compound; symmetry; system; functional; remark; result; experimental value
wurtzite aluminium arsenide; -; (10-10) in-plane biaxial strain of -3%, no out-of-plane cell relaxation; GFN1-xTB (tight binding); without LO-TO splitting; ω_max(Γ) 398 cm^-1; unstrained AlAs (zinc blende, F-43m): highest zone-centre phonon = 363 cm⁻¹ (Raman)
ordered Hf0.5Zr0.5W0.5Mo1.5; R3m; (0001) in-plane biaxial strain of -1.5%; r²SCAN; -; density of states within about 0.2 eV of the Fermi energy 0.463 states/eV per atom; -
GeSi9; Cm; at 1.5 GPa; PBEsol; -; volume 20.1 Å^3/atom; -
Hf2MoNbO8; Amm2; -; revTPSS; -; "density of states within about 0.4 eV of the Fermi energy 0.193 states/eV per atom; DOS spin polarization near E_F -97.42 %; maximum atom-resolved spin moment 1.587 μB"; -
Ta3Mn3Sn2; P-6m2; -; MACE-MPA-0 (machine-learned potential); -; ΔH_f 0.11 eV/atom; -
Nb3SnS8; -; atomically thin sheet; PBE; -; vacuum work function 5.59 eV; -
Pb2HfSnO6; P4mm; -; MACE-MPA-0 (machine-learned potential); -; volume 14.4 Å^3/atom; -
rock-salt caesium fluoride; Fm-3m; under 3 GPa; r²SCAN; -; harmonic average of the effective mass of holes over crystal directions 1.651 m_0; -
delafossite CrCuO2; -; under 10 GPa; PBEsol; -; maximum atom-resolved spin moment 2.326 μB; CrCuO2 (R-3m): ordered moment = 2.8 μB (for Cr, give or take 0.2, the largest moment of an elliptical helix, at 5 K, by neutron diffraction, on a single crystal)
HfCo2Si; P4/mmm; uniaxially strained by +1% along [110]; PBEsol; -; mean transverse normal strain -0.317 %; -
MnFeCoNi5; Pmm2; -; PBEsol; -; volume 10.7 Å^3/atom; -
monoclinic zinc tungsten oxide; -; (001) in-plane biaxial strain of -0.5%; PBEsol; doubtful; harmonic average of the effective mass of holes over crystal directions 1.422 m_0; -